formula	space group	case	method	remark	volume [A^3/atom]	expt.
Mg$_2$PbGePAs$_3$	P1	-	r²SCAN+rVV10	-	26.0	-
full-Heusler TiRu$_2$Ge	-	-	PET-MAD-S 1.6 (machine-learned potential)	-	13.8	-
BaCaZn	P4/mmm	-	DFT-r2SCAN	-	36.7	-
ScAgO$_2$	P6$_3$/mmc	P = 8 GPa	DFT-PBEsol	-	12.9	-
InN	F-43m	-	mBEEF	-	15.7	InN (P63mc): volume 15.39 Å³/atom (diffraction)
SrO2	Cmcm	+1.5% uniaxial strain along [001]	PET-MAD-S 1.6 (machine-learned potential)	doubtful: it relaxed to a cell whose proportions differ from the given one's by over 8%	17.3	unstrained SrO2 (I4/mmm): volume 13.76 Å³/atom (diffraction)
Zr$_6$C$_2$N	P$\bar{3}$1m	-	MACE-MPA-0 (machine-learned potential)	-	16.9	-
CdSrMgMoO$_6$	F$\bar{4}$3m	-	DFT-HSE06	-	11.9	-